DFT results

Q: What does HSE06 give for CuTaO3 (R-3c)?
A: The theoretical band gap is 2.2 eV.
In the lab, CuTaO3 (R-3c) shows a band gap of 2.23 eV (powder, diffuse reflectance).

Task: estimate the r2SCAN result for cubic Ni2TiIn intermetallic (Fm-3m, #225).
Answer: energy of formation -0.4 eV/atom
In experiments on Ni2TiIn (Fm-3m), the formation enthalpy is -114 kJ/mol (by high-temperature direct reaction calorimetry).

Q: What does PBEsol give for pseudobrookite-type CoO5Ti2?
A: The shear modulus is 60 GPa and the Young's modulus is 162 GPa.

Task: estimate the Boltzmann equation in r2SCAN result for orthorhombic La2O5Ti.
Answer: share of the lattice thermal conductivity that is tunnelling between modes at 300 K by the Boltzmann equation in r2SCAN 20.32 %, ratio of the best direction's lattice thermal conductivity to the worst's at 300 K by the Boltzmann equation in r2SCAN 2.28, lattice thermal conductivity in its worst direction at 300 K by the Boltzmann equation in r2SCAN 1.91 W/(m K), mean width of the phonons, as a share of their frequency, in r2SCAN at 300 K 4.5 % and mean lattice thermal conductivity at 300 K by the Boltzmann equation in r2SCAN 2.78 W/(m K)

Q: What does PBEsol give for rhombohedral gallium telluride Ga3Te (R-3m, #166)?
A: The shear modulus is 19 GPa and the Young's modulus is 51 GPa.

Q: What does perturbation theory (r2SCAN) give for CsSbS2 (P21/c)?
A: The electronic permittivity, as AMSET was given it is 5.2.

Task: estimate the r2SCAN result for Ca2AlF7 (Pnma).
Answer: volume 13 Å³/atom
Measurements on it find a volume of 12.84 Å³/atom (diffraction).

Task: estimate the r2SCAN result for orthorhombic Ta6Nb5Rh intermetallic (Immm, #71).
Answer: mean ε2 of the transitions between bands from 800 to 2500 nm 42.8, mean absorption of a small sphere in water from 700 to 1350 nm 3.8 μm² per μm³ and mean absorption of a small sphere in water from 400 to 700 nm 13.8 μm² per μm³

Q: What does r2SCAN+U give for monoclinic GeSc4Te4 (C2/m, #12)?
A: The bulk modulus is 48 GPa.

Task: estimate the r2SCAN result for Mg2GaAsN4 (Pmn21).
Answer: lattice thermal conductivity in its best direction at 300 K by the Boltzmann equation in r2SCAN 66.88 W/(m K)

Task: estimate the r2SCAN result for δ3-MoN.
Answer: root-mean-square Fermi velocity 3.71 10⁵ m/s, plasma frequency along a 3.25 eV, plasma frequency along b 3.25 eV and plasma frequency along c 3.60 eV

Task: estimate the r2SCAN result for a (103)-oriented surface of tetragonal Zr2Pd3Cd intermetallic (P4/mmm, #123).
Answer: work function 3.9 eV

Q: What does Boltzmann equation in the hybrid HSE06 give for cubic strontium copper oxide SrCu3O4 (Pm-3n, #223) (temperature: 300) (remark: without scattering by spins)?
A: The mean lattice thermal conductivity at 300 K by the Boltzmann equation in HSE06 is 11.90 W/(m K), the lattice thermal conductivity in its worst direction at 300 K by the Boltzmann equation in HSE06 is 11.90 W/(m K) and the ratio of the best direction's lattice thermal conductivity to the worst's at 300 K by the Boltzmann equation in HSE06 is 1.00.

Q: What does HSE06 give for hexagonal calcium gallium phosphide CaGa2P2 (P6_3/mmc, #194)?
A: The theoretical least direct gap is 1.55 eV, the theoretical band gap with spin-orbit coupling is 0.80 eV, the density is 3.80 g/cm³ and the energy above competing phases is -32 meV/atom.
As measured, it has a density of 3.853 g/cm³ (hexagonal, single crystal, 200 K, X-ray density).

Task: estimate the r2SCAN result for Zr8C3N4 (C2/m).
Answer: plasma energy in r2SCAN 3.64 eV, resistivity at 300 K of a square wire 8 nm wide in r2SCAN 39.3 μΩ cm, phonon-limited resistivity at 77 K by Ziman's formula in r2SCAN 1.62 μΩ cm, Drude lifetime of the electrons at 300 K in r2SCAN 15.8 fs, rise of the phonon-limited resistivity with temperature at 300 K in r2SCAN 0.468 % per K and ratio of the highest to the lowest resistivity by direction in r2SCAN 1.28

Q: What does HSE06, of the electrons alone, at long wavelengths give for monoclinic Bi2O7Te2 (C2/m, #12)?
A: The birefringence is 0.362 and the refractive index is 2.042.

Q: What does r2SCAN, with independent particles give for orthorhombic Ca2Pd2Bi intermetallic (Immm, #71)?
A: The film's extinction coefficient k at 248 nm is 1.99 and the film's refractive index n at 248 nm is 1.55.

Q: What does G₀W₀@r2SCAN, before the exciton give for triclinic O8SeTe3 (P-1, #2)?
A: The theoretical band gap by G0W0, before the exciton is 4.43 eV.

Task: estimate the HSE06 result for monoclinic lanthanum molybdenum oxide LaMoO4 (P2_1/c, #14) (no spin).
Answer: theoretical least direct gap 1.63 eV and density 6.23 g/cm³

Q: What does r2SCAN give for a (631)-oriented surface of tetragonal MnFe8 intermetallic (I4/mmm, #139)?
A: The work function is 4.1 eV.

Task: estimate the r2SCAN+rVV10 result for Mg2CdTe3 (Cc).
Answer: lattice thermal conductivity along a at 300 K by the Boltzmann equation in r2SCAN 4.65 W/(m K), lattice thermal conductivity along b at 300 K by the Boltzmann equation in r2SCAN 4.32 W/(m K), lattice thermal conductivity along c at 300 K by the Boltzmann equation in r2SCAN 4.68 W/(m K), free path beyond which half of the heat is carried at 300 K by the Boltzmann equation in r2SCAN 156.3 nm, mean lattice thermal conductivity with one isotope of each element at 300 K by the Boltzmann equation in r2SCAN 4.58 W/(m K) and share of the heat-carrying phonons' scattering that is by four-phonon collisions at 300 K by the Boltzmann equation in r2SCAN 18.3 %

Task: estimate the AMSET without the carriers' screening of phonons (r2SCAN's bands fitted to HSE06's, with spin-orbit coupling) result for tetragonal Ag2BeSiTe4 (I-4, #82).
Answer: mobility of holes at 900 K by AMSET 34 cm²/(V s), peak power factor with holes at 900 K by AMSET 21.0 μW/(cm K²), Seebeck coefficient with 10¹⁹ holes per cm³ at 900 K by AMSET 416 μV/K, peak figure of merit with holes at 900 K for an assumed lattice 1.05, mobility of holes at 900 K by AMSET along the second-best axis 34 cm²/(V s) and rate at which polar phonons scatter holes in the pure crystal at 900 K 80.8 per ps

Task: estimate the r2SCAN+U result for the (112) surface of scheelite-type BaWO4 (I41/a).
Answer: surface energy 0.5 J/m2

Task: estimate the linear response in r2SCAN result for tetragonal Mo5Si3 (I4/mcm, #140).
Answer: electron-phonon coupling λ 0.476

Task: estimate the HSE06 result for orthorhombic O5PSb (P2_12_12_1, #19) (temperature: 300).
Answer: lattice thermal conductivity in its best direction at 300 K by the Boltzmann equation in HSE06 9.00 W/(m K), mean lattice thermal conductivity with one isotope of each element at 300 K by the Boltzmann equation in HSE06 5.70 W/(m K), share of the heat-carrying phonons' scattering that is by four-phonon collisions at 300 K by the Boltzmann equation in HSE06 17.1 %, free path beyond which half of the heat is carried at 300 K by the Boltzmann equation in HSE06 39.4 nm, lattice thermal conductivity along a at 300 K by the Boltzmann equation in HSE06 9.00 W/(m K) and lattice thermal conductivity along b at 300 K by the Boltzmann equation in HSE06 3.31 W/(m K)

Task: estimate the r2SCAN result for AgBiCl6Cs2 double perovskite.
Answer: bulk modulus 28 GPa

Task: estimate the r2SCAN result for monoclinic barium iridium oxide Ba2Ir3O8 (C2/m, #12).
Answer: volume 15 Å³/atom

Q: What does r2SCAN, with independent particles give for Na2CrO4 (Cmcm) (gap: own, wavelength: 203, period: 106, width: 32, height: 158)?
A: The film's refractive index n at 203 nm is 1.82 and the film's extinction coefficient k at 203 nm is 0.39.

Q: What does HSE06 give for orthorhombic BaIS (Immm, #71)?
A: The theoretical band gap is 3.2 eV.

Q: What does HSE06+D3 give for orthorhombic lithium tin iodide LiSnI3 (Cmc2_1, #36)?
A: The theoretical band gap is 2.7 eV.

Q: What does r2SCAN give for TaW5 (Cmmm)?
A: The theoretical band gap is 0.0 eV.

Q: What does r2SCAN give for the (10-10) surface of Zr4AlC3 (P63/mmc)?
A: The work function is 3.3 eV.